Simulation summary

In3N2As (space group P3m1) / DFT-LDA / D(E) averaged from about 0.2 eV below to about 0.2 eV above EF 0.162 states/eV per atom
YScGaN3 (space group P3m1) / r2SCAN+D3(BJ) / calculated energy band gap 1.17 eV
BaGaGeH (space group P3m1), +3% biaxial strain in the (11-20) plane / PBE+D3 / volume per atom 22.7 Å³ per atom
PbBiSbTe4 (space group I-4m2) / r2SCAN meta-GGA / ρ 6.927 g/cm^3 / ⟨dNN⟩ 3.105 angstrom / a 6.294 angstrom / c 12.69 angstrom / ⟨dNN⟩ (Pb site, 6-fold coordination) 3.176 angstrom
Hf2NbMoN4 (space group P3m1), +1.6% biaxial strain in the (0001) plane / DFT (PBE) / D(E) averaged from about 0.2 eV below to about 0.2 eV above EF 0.535 states/eV per atom / strain energy 7.709 meV per atom / ⟨σ∥⟩ (tension positive) 6.420 GPa
Nb5Mo3 (space group R32) / PET-OMat-S (machine-learned potential) / volume per atom 17.7 Å³ per atom
B2NP (space group Pmm2), under 1 GPa pressure / rev-vdW-DF2 / calculated energy band gap 1.27 eV
monoclinic Cu2GeS3 (space group Cc) / AM05 / calculated Eg (direct) 0.312 eV; vs experiment: band gap = 1.59 eV (exciton photoluminescence)
Mg6As2BiSb (space group Aem2) / DFT (PBE) / volume per atom 27.3 Å³ per atom
Zr2Cd (space group I4/mmm) / DFT (PBEsol) / volume per atom 21.4 Å³ per atom
bcc W, (001) biaxial strain, ε = -1.5% / DFT (PBE) / D(E) averaged from about 0.2 eV below to about 0.2 eV above EF 0.455 states/eV per atom / mean magnitude of the group velocity on the Fermi surface 8.168 10⁵ m/s / strain energy 12.56 meV per atom / ⟨σ∥⟩ (tension positive) -8.715 GPa
TiNbN2 (space group C2/m), uniaxial [010] strain of -0.75% / DFT (PBEsol) / maximum distance from N to its first-shell neighbors 2.187 angstrom / avg. transverse strain εT 0.214 %